DFT results

Formula; Symmetry; Case; Theory; Remark; Result; experiment
CoYP2; I-4m2; -; GGA-PBEsol; without LO-TO splitting; top zone-centre optical mode 415 cm^-1; -
SiSn; P-6m2; at 1 GPa; r²SCAN; -; "lattice parameter a 4.211 angstrom; c 6.959 angstrom; ρ 4.563 g/cm³; average nearest-neighbor distance ⟨dNN⟩ 2.474 angstrom; shortest Sn–X distance (X in the first shell) 2.589 angstrom; first-shell Sn bond distance (max.) 2.822 angstrom"; -
WVZr4N6; C2/m; -; GGA-PBEsol; not the ground state; ΔEf -1.5 eV/atom; -
ordered Cs0.25K0.75H; I4/mmm; -; HSE; -; calculated min. direct gap 3.515 eV; -
PtS; P42/mmc; -1.5% [100] uniaxial strain; HSE; -; "calculated min. direct gap 1.744 eV; strain energy Es 2.242 meV atom⁻¹; σ (uniaxial, tension positive) -2.562 GPa"; unstrained PtS (P42/mmc): optical gap 0.8 eV (300 K, direct)
HfSi3C4; Amm2; -; r²SCAN; -; harmonic mean of the directional hole effective masses 1.430 m₀; -
Hf2NbTiCr2N6; C2; -; r²SCAN; -; ΔEf -1.4 eV/atom; -
Zr7TiN4; Imm2; -; PET-OMat-S (machine-learned potential); -; volume 16 Å³/atom; -
ordered Ga0.875Al0.125N; P3m1; -; GGA-PBEsol; without LO-TO splitting; top zone-centre optical mode 780 cm^-1; -
ZrPtS3Te; P3m1; -; rVV10; -; "D(E) averaged from about 0.2 eV below to about 0.2 eV above EF 0.215 states/eV per atom; GH 21.04 GPa; Hill Young's modulus EH 53.85 GPa; elastic constant C11 116.2 GPa; elastic constant C12 35.06 GPa; elastic constant C13 20.20 GPa"; -
ordered LaZnAs0.25P0.75; Imm2; -; r²SCAN; -; volume 21 Å³/atom; -
Cu2MgSnSSe3; Cm; on the lattice of Cu2CdSnSSe3; GGA-PBEsol; -; softest optical mode frequency at q = 0 (negative if unstable) 57.82 cm^-1; -
MgBe2ZnSe2S2; P2; -; r²SCAN+D3(BJ)-ATM; -; static relative permittivity 8; -
Mg2HgCd2S5; I-4m2; at 1.5 GPa; r²SCAN; without LO-TO splitting; top zone-centre optical mode 375 cm^-1; -
Au5La; P6/mmm; -; GGA-PBEsol; without LO-TO splitting; top zone-centre optical mode 197 cm^-1; -
MnSeTe; P3m1; -; rVV10; -; softest optical mode frequency at q = 0 (negative if unstable) 105.9 cm^-1; -
PtN2; Pa-3; -; GGA-PBEsol; -; calculated Eg 1.6 eV; -
CaInGe; P3m1; -; BEEF-vdW; -; volume 27 Å³/atom; -
LuSbO4; P21/c; -; HSE; -; calculated Eg 3.9 eV; -
ZrZnAl2; P4/mmm; at 1.5 GPa; MS-PBEl; -; volume 17 Å³/atom; -
anti-Ruddlesden–Popper Bi2Ca4O; -; shear strain of +1.5% between the [100] and [001] directions; DSH; -; calculated min. direct gap 2.038 eV; -
Cs3KH4; Pm-3m; -; MS1; -; ΔEf -0.2 eV/atom; -
Ti2NbAlC2; P3m1; -; HSE; -; calculated Eg 0.0 eV; -
In2S3; R-3c; -2% (11-20) biaxial strain; HSE; -; volume 22 Å³/atom; unstrained In2S3 (R-3c): volume 21.83 Å³/atom (diffraction)